Simulation summary

## rhombohedral TlAu(CN)2 (space group R-3m)
r2SCAN results
cell volume per atom: 23.1 Å3/atom

## SrMnO3 (space group Pm-3m)
r2SCAN+U results
cell volume per atom: 11.0 Å3/atom
expt.: SrMnO3 (P63/mmc): volume 11.64 Å³/atom (diffraction)

## monoclinic ZnBe3ReN5 (space group Cc)
r2SCAN results
cell volume per atom: 9.3 Å3/atom

## trigonal LuZr4Pb3Se (space group P-31m)
r2SCAN results
cell volume per atom: 22.9 Å3/atom